{"compound": "CaFe2O4", "space_group": "I41/amd", "method": "PET-OMat-S (machine-learned potential)", "remark": "doubtful: it relaxed to a cell whose proportions differ from the given one's by over 8%", "volume [Å³ per atom]": 12.5}
{"compound": "GaBAs2", "space_group": "P-4m2", "method": "DFT (PBEsol)", "elastic Debye temperature [K]": 446.3}
{"compound": "TiNb2N3", "space_group": "P4/mmm, tetragonal", "method": "DFT (PBEsol)", "density of states within about 0.4 eV of the Fermi level [states/eV per atom]": 0.463}
{"compound": "ZnHfO3", "space_group": "R3c, rhombohedral", "system": "(11-20) biaxial strain, ε_∥ = +2%, ε_⊥ = 0", "method": "DFT (PBEsol)", "remark": "doubtful: a control may not isolate what it is meant to, or may not be quite as described", "hole mass (harmonic mean over directions) [m_e]": 1.427}
{"compound": "Ba2FeMoSe6", "space_group": "I4/m, tetragonal", "system": "at 1.5 gigapascals", "method": "DFT-LDA", "remark": "doubtful", "net magnetic moment [μB per atom]": 0.18}
{"compound": "CuInSe2", "space_group": "P-4m2, tetragonal", "system": "at 0.5 gigapascals", "method": "HSEsol", "calculated band gap [eV]": 0.61, "observed": "CuInSe2 (chalcopyrite, I-42d) at ambient pressure: band gap = 1.0 eV (298 K)"}
{"compound": "TiNb2MoCo8", "space_group": "P-4m2", "system": "-1% biaxial strain in the (100) plane", "method": "DFT (PBE)", "calculated band gap [eV]": 0.00}
{"compound": "Ta3GeO8", "space_group": "I-42m, tetragonal", "method": "DFT (PBE)", "density [g/cm³]": 8.861, "mean distance to the nearest neighbour [Å]": 1.978, "lattice constant a [Å]": 5.057, "lattice constant c [Å]": 10.90, "mean distance from the Ta site to its first shell of neighbours [Å]": 2.141}
{"compound": "ordered W0.5Mo0.5GeSi", "space_group": "Cm, monoclinic", "method": "AM05", "volume [Å³ per atom]": 14.0}
{"compound": "Sr2AlBiO6", "space_group": "Fm-3m, cubic", "method": "DFT (PBEsol)", "volume [Å³ per atom]": 12.5}
{"compound": "NbOTe", "space_group": "Cmmm", "method": "SevenNet-0 (machine-learned potential)", "shear modulus (Hill average) [GPa]": 21.13, "Young's modulus (Hill average) [GPa]": 58.03}
{"compound": "C15 CaIr2", "method": "DFT (PBEsol)", "remark": "doubtful: it includes the strain energy of another functional's geometry", "formation energy [eV per atom]": -0.40}
{"compound": "Cu2WS4", "system": "sheet, +4% biaxial strain in its plane", "method": "WC", "electron affinity [eV]": 4.29}
{"compound": "ordered Sn0.25Ge0.375Si0.375", "space_group": "Cm, monoclinic", "method": "rSCAN", "remark": "doubtful: it includes the strain energy of another functional's geometry", "formation energy [eV per atom]": 0.11}
{"compound": "Ru4C3Si", "space_group": "R3, rhombohedral", "method": "r2SCAN meta-GGA", "formation energy [eV per atom]": 0.38}
{"compound": "MnCoNi", "space_group": "P3m1, trigonal", "system": "(0001) biaxial strain, ε = +1.5%", "method": "DFT-LDA", "remark": "doubtful", "net magnetic moment [μB per atom]": 0.00}
{"compound": "Ta3Se2", "space_group": "Aem2", "method": "MACE-MPA-0 (machine-learned potential)", "lowest optical phonon at the zone centre (negative if imaginary) [cm⁻¹]": 35.82}
{"compound": "O3-NaRhO2", "system": "(0001) biaxial strain, ε = +0.75%", "method": "DFT (PBEsol)", "calculated smallest direct gap [eV]": 1.369, "observed": "unstrained NaRhO2 (R-3m): band gap = 1.8 eV (298 K, UV-vis diffuse reflectance)"}
{"compound": "ordered BaHf0.5Zr0.5O3", "space_group": "P4/mmm, tetragonal", "method": "SevenNet-l3i5 (machine-learned potential)", "volume [Å³ per atom]": 15.1}
{"compound": "Ga4NP3", "space_group": "P-4m2", "method": "DFT (PBE)", "calculated band gap [eV]": 0.51}
{"compound": "GaO", "space_group": "R3m, rhombohedral", "method": "DFT (PBE)", "volume [Å³ per atom]": 14.3}
{"compound": "TiPtSe4", "space_group": "P-3m1, trigonal", "method": "GFN1-xTB (tight binding)", "density of states within about 0.4 eV of the Fermi level [states/eV per atom]": 0.934}
{"compound": "CSi3O8", "space_group": "P3m1, trigonal", "method": "r2SCAN meta-GGA", "remark": "doubtful: it includes the strain energy of another functional's geometry", "formation energy [eV per atom]": -2.37}
{"compound": "YGaN2", "space_group": "R-3m, rhombohedral", "method": "rev-vdW-DF2", "lowest optical phonon at the zone centre (negative if imaginary) [cm⁻¹]": 68.29}